Within DFT-r2SCAN, InMnVH6 (P312) (remark: doubtful: the cell isn't fully relaxed) is found to have an atomic volume of 11 Å³/atom. TaPt₂S₃Te₃ (Cm) was studied in rVV10, where its atomic volume equals 24 Å³/atom. Within DFT-PBEsol, YZrPt₄Al₂ (P6̄m2) is found to have an atomic volume of 18 Å³/atom. Within r2SCAN+rVV10, FrCs₄HBr₄ (I4/m) (under uniaxial strain of +1.5% in the [100] direction) is found to have an atomic volume of 45 Å³/atom. Within DFT-r2SCAN, Rb2YScS4 (P2/m) is found to have an atomic volume of 26 Å³/atom. Within DFT-r2SCAN, TaSnSe₂ (P6̄m2) is found to have an atomic volume of 24 Å³/atom. Within BEEF-vdW, Ti₃Te₅Se (R3) is found to have an atomic volume of 28 Å³/atom. ScCuS₂ (R3̄m) was studied in HISS, where its atomic volume equals 22 Å³/atom. In the lab, ScCuS2 (P3m1) shows a volume of 18.40 Å³/atom (diffraction). Within DFT-r2SCAN, CdTl₄P₄S (R3m) (at a pressure of 1.5 GPa) is found to have an atomic volume of 27 Å³/atom. TiTa3Nb2C3 (P3m1) was studied in DFT-r2SCAN, where its atomic volume equals 14 Å³/atom. Within rev-vdW-DF2, K₂ThSnSe₄ (P2/m) is found to have an atomic volume of 31 Å³/atom. Within MACE-MPA-0 (machine-learned potential), AgLiAl₂Se₄ (I4̄) is found to have an atomic volume of 25 Å³/atom. Within vdW-DF3-opt1, Zr2SnS6 (C2/m) is found to have an atomic volume of 23 Å³/atom. Within BEEF-vdW, SiGe7 (I-42m) is found to have an atomic volume of 24 Å³/atom. ZrNiGeSi (Pmn2₁) was studied in r2SCAN+SOC, where its atomic volume equals 15 Å³/atom. Within DFT-r2SCAN, Ir₄Ga₄AlB (C2/m) is found to have an atomic volume of 15 Å³/atom. Within MACE-MPA-0 (machine-learned potential), Mg₂Y₆Ga₃Si (I4mm) (biaxially strained by -1.6% in the (001) plane) is found to have an atomic volume of 24 Å³/atom. Within DFT-r2SCAN, CdHgZn₆S₈ (P3m1) is found to have an atomic volume of 21 Å³/atom. NbSiP (P4/nmm) was studied in DFT-HSE06, where its atomic volume equals 15 Å³/atom. Within SCAN+rVV10, BiTiO₃ (R3̄c) is found to have an atomic volume of 12 Å³/atom. Nb7MoC4 (P3m1) was studied in SG4, where its atomic volume equals 14 Å³/atom. Within HISS, Ca₂ZnNiRu (Cm) (remark: doubtful) is found to have an atomic volume of 21 Å³/atom. Within PET-OMAD-S (machine-learned potential), ordered ZnS₀.₅Se₀.₅ (I4̄2d) is found to have an atomic volume of 21 Å³/atom. Sc₂InAl₂N₅ (R3̄m) (at a pressure of 12 GPa) was studied in DFT-PBEsol, where its atomic volume equals 10 Å³/atom. PbGe₂SSeTe (I4mm) was studied in DFT-PBEsol, where its atomic volume equals 25 Å³/atom. silver zinc phosphate (AgZnPO₄) (I4̄) (biaxially strained by +1.6% in the (001) plane) was studied in DFT-HSE06, where its atomic volume equals 15 Å³/atom. When unstrained AgZnPO4 (P21/c) is measured, the volume is 14.08 Å³/atom (296 K, diffraction). HfTi₂C₃ (P3m1) was studied in MS1, where its atomic volume equals 13 Å³/atom. La₂Ge₂Te (R3̄m) was studied in HSEsol+SOC, where its atomic volume equals 27 Å³/atom. Within DFT (LDA), MnHgSe₂ (R3̄m) is found to have an atomic volume of 21 Å³/atom. CaCu₄Sn (F4̄3m) was studied in DFT-r2SCAN, where its atomic volume equals 15 Å³/atom. vanadium tetraphosphide (VP₄) (C2/c) (biaxially strained by -0.8% in the (100) plane) was studied in DFT-HSE06, where its atomic volume equals 15 Å³/atom. Within EAM (force field), Ta₂WTi₃ (Amm2) is found to have an atomic volume of 17 Å³/atom.